Simulation summary

1. α-CaAlF5: DD-r2SCANH calculated band gap 13.75 eV
2. rock-salt BaTe: HSE06 calculated band gap 2.30 eV
3. CrV(BO3)2 (R-3, rhombohedral): PBE calculated band gap 0.31 eV
4. Rb2Cu2TiS4 (P42/mcm, tetragonal): r²SCAN calculated band gap 1.84 eV; vs experiment: band gap 2.19 eV (optical absorption)
5. antiperovskite Sr3BiN: HSE06 calculated band gap 0.94 eV; vs experiment: band gap 0.89 eV (powder, diffuse reflectance)
6. LuAuBe (P63/mmc, hexagonal): r²SCAN calculated band gap 0.00 eV
7. Si2O3ClF (P3, trigonal): HSE06 calculated band gap 7.52 eV
8. MoNTe (P4/nmm, tetragonal): HSE06 calculated band gap 0.00 eV